First-principles data

3C-RuBaO$_{3}$ by MACE-MPA-0 (machine-learned potential) → volume 13.4 A^3/atom [experimental value: RuBaO3 (R-3m): volume 13.78 Å³/atom (diffraction)]
ordered Al$_{0.5}$In$_{0.25}$Ga$_{0.25}$Te$_{0.25}$Se$_{0.75}$ (Cm), 2D form, 2 layers thick by HSE06@PBE → computed minimum vertical band gap 2.189 eV
Ta3CN2 (P-6m2) by DFT-PBE → a-axis length 2.987 angstrom, unit-cell edge length c 8.659 angstrom
ordered In$_{0.5}$Ga$_{0.5}$Se (P6$_{3}$mc) by PET-MAD-S 1.6+D3(BJ) (machine-learned potential) → elastic stiffness c44 8.88 GPa
wolframite TaInO$_{4}$(010), thickness t = 17.4 Å by HSE06@PBE → E$_{vac}$ − E$_{VBM}$ 8.26 eV
LaYH6O6 (P-6), neutral H vacancy (site 2 of 2), 28-atom cell by DFT-HSE06 → computed largest gap near E$_{F}$ 2.817 eV, computed occupied-unoccupied gap 2.550 eV, total spin moment per cell 1 μB, largest local spin magnetic moment μ$_{spin}$ 0.720 μB
ordered Si$_{0.25}$Ge$_{0.75}$O$_{2}$ (C2) by revPBE → harmonic mean of the directional hole effective masses 2.721 m₀
AgAl$_{3}$ intermetallic, thin film exposing the (010) face, approx. thickness: 12 Å, orientation: {110} (parent cubic basis), substitution: Cu for outermost Ag by DFT-PBE → WF 4.12 eV
corundum-type V2O3 (R-3c), (0001) surface, 4.8 Å film by DFT-PBE → surface energy σ 1.42 J m-2
VPtNi intermetallic (C2/c), (001) surface, thickness t = 10.7 Å by DFT-PBEsol → computed band gap E$_{g}$ 0.00 eV
beta-Si3N4 (P63/m), (0001) surface, 7.3 Å film by SCAN → electron affinity (EA) 3.74 eV [experimental value: Si3N4 (amorphous): electron affinity 2.1 eV]
Ni$_{4}$PtIrCo$_{2}$Si$_{8}$ (Pm) by GFN1-xTB (tight binding) (remark: doubtful: it relaxed to a cell whose proportions differ from the given one's by over 8%) → Hill shear modulus 50.06 GPa, Young's modulus E in the Hill approximation 132.6 GPa, highest zone-center phonon frequency of the computed cell 361.0 cm⁻¹, ΔE$_{mix}$ vs. P21/m CoPtNi$_{2}$Si$_{4}$ and P21/m CoIrNi$_{2}$Si$_{4}$ -2.892 meV per atom, Hill-averaged Poisson ratio 0.325, isotropic aggregate V$_{P}$ 5.171 km/s
wurtzite BP(10$\bar{1}$0) (P6$_{3}$mc), thickness t = 5.5 Å by WC (remark: doubtful: it includes the strain energy of another functional's geometry) → surface energy σ 1.68 J m-2
HfTi$_{4}$CN$_{4}$ (R3m), Se$_\text{N}$ center (site 2 of 4), dopant: Se, 8.33% by DFT-r2SCAN → DOS within ~0.4 eV of E$_{F}$ 0.390 states/eV per atom
Si2N2O, (010) film, about 8 Å thick, with P for the outermost N by PBE+D3 → computed minimum vertical band gap 1.444 eV
ordered GaTe$_{0.25}$Se$_{0.25}$S$_{0.5}$ (Cm), 2D form, 2 layers thick by DFT (LDA) (remark: doubtful) → E$_{vac}$ − E$_{VBM}$ 5.79 eV
MgZn$_{2}$O$_{3}$ (magnesium zinc oxide) (P2$_{1}$), neutral V$_\text{Zn}$ center (site 2 of 2), 24-atom supercell, elemental reference states by PET-OMat-S (machine-learned potential) → formation energy 5.51 eV
GaAlBiYO$_{6}$ (R3) by DFT-PBEsol → ΔE$_{mix}$ vs. R3 Bi$_{2}$AlGaO$_{6}$ and R3 Y$_{2}$AlGaO$_{6}$ 12.72 meV per atom, harmonic mean of the directional hole effective masses 1.628 m₀
Zn$_{2}$CdS$_{2}$Se (Imm2), neutral Cd$_\text{Zn}$ center (next to 4 S), 30-atom host supercell by DFT-PBEsol → average outward relaxation of the first-neighbor shell around the defect 0.166 angstrom, maximum host-atom displacement 0.178 angstrom
LaYNb$_{2}$O$_{8}$ (lanthanum yttrium niobium oxide) (C2) by DFT-PBE → harmonic mean of the directional hole effective masses 1.798 m₀
Ga4Te2SeS (Cm), sheet, 1 layer by PBE+D3(BJ) → heat of formation -0.40 eV/atom
YCI, neutral V$_\text{I}$ center in a sheet, 24-atom supercell, elemental reference states by DFT-PBEsol → formation energy 2.79 eV
HfMo (Cmmm), (010) surface, 7.4 Å film by rev-vdW-DF2 (remark: doubtful: it includes the strain energy of another functional's geometry) → surface energy σ 1.97 J m-2
GaAl$_{5}$PAs$_{2}$Sb$_{3}$ (Pm) by DFT-PBE → volume 26.2 A^3/atom
Al$_{2}$Cu intermetallic, thin film exposing the (110) face, ca. 12 Å thick, outermost aluminum exchanged for platinum by MS2 → WF 4.82 eV
TiSi, (001) film, about 10 Å thick, with C for the outermost Si by DFT (LDA) → DOS within ~0.2 eV of E$_{F}$ 0.735 states/eV per atom
Sc3AlN4 (I4/mmm), (100) surface, 4.4 Å film by PET-OMat-S (machine-learned potential) → surface energy σ 0.98 J m-2
SnSi$_{2}$CGe$_{2}$ (P3m1), Ga$_\text{Sn}$ center (4-fold site), substitution level 1/6 by PBE0 → computed occupied-unoccupied gap 0.000 eV
ordered Zr$_{0.5}$Ti$_{0.5}$Si(100) (P2$_{1}$/m), thickness t = 10.3 Å by DFT-r2SCAN → surface energy σ 1.86 J m-2
InS (indium sulfide) (C2/m), 2D form, 2 layers thick by PBE+D3(BJ) → electron affinity (EA) 3.86 eV
LaRhGe$_{3}$ (lanthanum rhodium germanide) (Fmm2), neutral Ge$_\text{Rh}$ center, biaxially strained by +1.2% in the (110) plane (ordered-cell indices), supercell of 25 atoms, chemical potentials of the pure elements by DFT-PBEsol → formation energy 2.91 eV
ZnTe (zinc telluride) by HSE06@PBE → computed band gap E$_{g}$ 1.90 eV [experimental value: band gap 2.25 eV (sphalerite, at Γ)]